compound  space group  system  theory  result  experimental value
collapsed tetragonal Fe2LaAs2  -  -  PBEsol  elastic stiffness c33 102.1 GPa; elastic stiffness c44 84.11 GPa; Poisson's ratio ν_H in the Hill approximation 0.268; v_L (polycrystal) 4.998 km s⁻¹; S-wave velocity of the polycrystalline material 2.816 km s⁻¹; θ_D from the mean sound velocity 365.1 K  -
WMoSe2Te2  P-6m2  -  LDA  elastic stiffness c33 69.11 GPa; elastic stiffness c44 25.69 GPa; Poisson's ratio ν_H in the Hill approximation 0.200  -
1T-SnSe2  P-3m1  -  PBE+D3(BJ)  elastic stiffness c33 31.31 GPa; elastic stiffness c44 10.91 GPa; Poisson's ratio ν_H in the Hill approximation 0.261  -
SnHfSr2O6  P4/mmm  at 6 GPa  PBEsol  elastic stiffness c33 387.6 GPa; elastic stiffness c44 86.43 GPa  -
BaHg2P2  P-3m1  -  PBEsol  elastic stiffness c33 96.69 GPa; elastic stiffness c44 12.36 GPa; Poisson's ratio ν_H in the Hill approximation 0.323; v_L (polycrystal) 3.436 km s⁻¹; S-wave velocity of the polycrystalline material 1.756 km s⁻¹; θ_D from the mean sound velocity 200.7 K  -
Lu2O3  P-4m2  -  r²SCAN  elastic stiffness c33 239.8 GPa; elastic stiffness c44 24.87 GPa; Poisson's ratio ν_H in the Hill approximation 0.330; v_L (polycrystal) 4.623 km s⁻¹; S-wave velocity of the polycrystalline material 2.331 km s⁻¹; θ_D from the mean sound velocity 318.1 K  Lu2O3 (Ia-3): Poisson's ratio = 0.287 (polycrystal, 95.7% dense, 293 K, sonic resonance); Lu2O3 (Mn2O3 type, Ia-3): longitudinal speed of sound = 5.073 km/s (polycrystal, 293 K, 96% dense, resonance), transverse speed of sound = 2.772 km/s (polycrystal, 293 K, 96% dense, resonance), Debye temperature = 376.1 K (polycrystal, 293 K, from elastic constants, 96% dense)
GaAlP2  P3m1  on the lattice of GaAlAs2  PBEsol  elastic stiffness c33 126.8 GPa; elastic stiffness c44 37.70 GPa  -
ZrSrO2Te  P4/mmm  -  PBEsol  elastic stiffness c33 136.8 GPa; elastic stiffness c44 19.36 GPa; Poisson's ratio ν_H in the Hill approximation 0.277  -
AlB2-type TiB2  P6/mmm  -  rev-vdW-DF2  elastic stiffness c33 457.3 GPa; elastic stiffness c44 261.6 GPa; Poisson's ratio ν_H in the Hill approximation 0.121; v_L (polycrystal) 11.53 km s⁻¹; S-wave velocity of the polycrystalline material 7.569 km s⁻¹; θ_D from the mean sound velocity 1209 K  C33 = 440 GPa (hexagonal, single crystal, 298 K), C44 = 263.2 GPa (single crystal, 300 K, rectangular parallelepiped resonance), Poisson's ratio = 0.11 (polycrystal), longitudinal speed of sound = 11.3 km/s (ceramic, average over several tests, plate impact tests), transverse speed of sound = 7431 m/s (ceramic), Debye temperature = 1217 K (from elastic constants, resonant ultrasound spectroscopy)
C40 NbSi2  P6222  -  r²SCAN  elastic stiffness c33 469.4 GPa; elastic stiffness c44 144.5 GPa; Poisson's ratio ν_H in the Hill approximation 0.176; v_L (polycrystal) 8.261 km s⁻¹; S-wave velocity of the polycrystalline material 5.180 km s⁻¹; θ_D from the mean sound velocity 695.5 K  C33 = 468 GPa (single crystal, resonant ultrasound spectroscopy), C44 = 145.3 GPa (single crystal, resonant ultrasound spectroscopy), Poisson's ratio = 0.183 (single crystal, resonant ultrasound spectroscopy), Debye temperature = 688 K (single crystal, from elastic constants by resonant ultrasound spectroscopy)
WZ InP  -  -  PBEsol  elastic stiffness c33 130.1 GPa; elastic stiffness c44 26.51 GPa; Poisson's ratio ν_H in the Hill approximation 0.293; calculated Vickers hardness (empirical relation) 4.826 GPa; v_L (polycrystal) 4.785 km s⁻¹; S-wave velocity of the polycrystalline material 2.588 km s⁻¹  InP (F-43m): Poisson's ratio = 0.36, microindentation hardness = 4.1 GPa, longitudinal speed of sound = 5.13 km/s; InP (zincblende, F-43m): transverse speed of sound = 3.1 km/s (300 K)
Ga3As2P  I-4m2  -  PBE  elastic stiffness c33 107.5 GPa; elastic stiffness c44 54.97 GPa; Poisson's ratio ν_H in the Hill approximation 0.227; calculated Vickers hardness (empirical relation) 6.647 GPa; v_L (polycrystal) 5.120 km s⁻¹; S-wave velocity of the polycrystalline material 3.043 km s⁻¹  -
InScN2  P4/mmm  -  PBE  elastic stiffness c33 260.2 GPa; elastic stiffness c44 124.6 GPa  -
Al2TeSe  R3m  -  optB88-vdW  elastic stiffness c33 44.10 GPa; elastic stiffness c44 13.80 GPa  -
K2BrI  P4/mmm  -  PBE  elastic stiffness c33 34.46 GPa; elastic stiffness c44 1.58 GPa  -
2H-AlP  -  -  PBE  elastic stiffness c33 168.8 GPa; elastic stiffness c44 37.63 GPa; Poisson's ratio ν_H in the Hill approximation 0.266; calculated Vickers hardness (empirical relation) 6.898 GPa; v_L (polycrystal) 7.884 km s⁻¹; S-wave velocity of the polycrystalline material 4.451 km s⁻¹  AlP (zincblende, F-43m): Knoop hardness = 500 kgf/mm², or 4.9 GPa (300 K)
Mg7S5Se2  I-4m2  -  PBEsol  elastic stiffness c33 62.76 GPa; elastic stiffness c44 24.01 GPa; Poisson's ratio ν_H in the Hill approximation 0.360; v_L (polycrystal) 5.580 km s⁻¹; S-wave velocity of the polycrystalline material 2.612 km s⁻¹; θ_D from the mean sound velocity 303.2 K  -
wurtzite MgO  -  -  PBEsol  elastic stiffness c33 105.1 GPa; elastic stiffness c44 61.58 GPa; Poisson's ratio ν_H in the Hill approximation 0.339; v_L (polycrystal) 7.716 km s⁻¹; S-wave velocity of the polycrystalline material 3.811 km s⁻¹; θ_D from the mean sound velocity 559.0 K  MgO (Fm-3m): Poisson's ratio = 0.18 (298 K), transverse speed of sound = 5.9974 km/s, Debye temperature = 950 K (calorimetric, from low-temperature heat capacity); MgO (rock salt, Fm-3m): longitudinal speed of sound = 9.709 km/s (293 K, Hill average of single-crystal constants, resonance)
CsKPtCl3Br3  R3m  -  r²SCAN  elastic stiffness c33 25.77 GPa; elastic stiffness c44 6.33 GPa  -
Bi2InTl  P4/mmm  -  PBE  elastic stiffness c33 41.70 GPa; elastic stiffness c44 13.64 GPa  -
Pb3CGe2  P3m1  -  LDA  elastic stiffness c33 115.3 GPa; elastic stiffness c44 27.57 GPa  -
Cd3SeTe2  I-4m2  -  PBEsol  elastic stiffness c33 54.70 GPa; elastic stiffness c44 20.02 GPa; Poisson's ratio ν_H in the Hill approximation 0.354; v_L (polycrystal) 3.315 km s⁻¹; S-wave velocity of the polycrystalline material 1.576 km s⁻¹; θ_D from the mean sound velocity 166.1 K  -
InSbSe2Te  R3m  -  PBE+D3(BJ)  elastic stiffness c33 39.28 GPa; elastic stiffness c44 8.91 GPa; Poisson's ratio ν_H in the Hill approximation 0.335  -
AlGaN2  P4/mmm  in the ScAlN2 lattice  r²SCAN  elastic stiffness c33 187.4 GPa; elastic stiffness c44 232.8 GPa  -
Al3AsSb2  P3m1  -  PBEsol  elastic stiffness c33 121.4 GPa; elastic stiffness c44 24.52 GPa  -
Ge3Si  P-4m2  -  PBEsol  elastic stiffness c33 125.4 GPa; elastic stiffness c44 64.85 GPa; Poisson's ratio ν_H in the Hill approximation 0.212; calculated Vickers hardness (empirical relation) 7.973 GPa; v_L (polycrystal) 5.577 km s⁻¹; S-wave velocity of the polycrystalline material 3.372 km s⁻¹  -
SnSSe  P3m1  -  r2SCAN+rVV10  elastic stiffness c33 28.17 GPa; elastic stiffness c44 8.31 GPa; Poisson's ratio ν_H in the Hill approximation 0.248  -
Cs3CdCl5  I4/mcm  -  PBEsol  elastic stiffness c33 20.40 GPa; elastic stiffness c44 9.89 GPa; Poisson's ratio ν_H in the Hill approximation 0.266; v_L (polycrystal) 2.444 km s⁻¹; S-wave velocity of the polycrystalline material 1.381 km s⁻¹; θ_D from the mean sound velocity 140.2 K  -
YGaN2  P3m1  -  PBEsol  elastic stiffness c33 181.8 GPa; elastic stiffness c44 30.03 GPa; Poisson's ratio ν_H in the Hill approximation 0.368; v_L (polycrystal) 5.805 km s⁻¹; S-wave velocity of the polycrystalline material 2.656 km s⁻¹; θ_D from the mean sound velocity 364.5 K  -
ZrTiBa2O6  P4/mmm  in the Ba2HfZrO6 lattice  PBEsol  elastic stiffness c33 233.2 GPa; elastic stiffness c44 90.94 GPa; Poisson's ratio ν_H in the Hill approximation 0.217; v_L (polycrystal) 6.500 km s⁻¹; S-wave velocity of the polycrystalline material 3.909 km s⁻¹; θ_D from the mean sound velocity 528.5 K  -
Al2NAs  P3m1  -  PBE  elastic stiffness c33 209.7 GPa; elastic stiffness c44 43.88 GPa; Poisson's ratio ν_H in the Hill approximation 0.306; calculated Vickers hardness (empirical relation) 6.505 GPa; v_L (polycrystal) 6.516 km s⁻¹; S-wave velocity of the polycrystalline material 3.443 km s⁻¹  -
SiSn  P6_3mc  -  r²SCAN  elastic stiffness c33 145.5 GPa; elastic stiffness c44 33.95 GPa; Poisson's ratio ν_H in the Hill approximation 0.227; calculated Vickers hardness (empirical relation) 6.411 GPa; v_L (polycrystal) 5.176 km s⁻¹; S-wave velocity of the polycrystalline material 3.076 km s⁻¹  -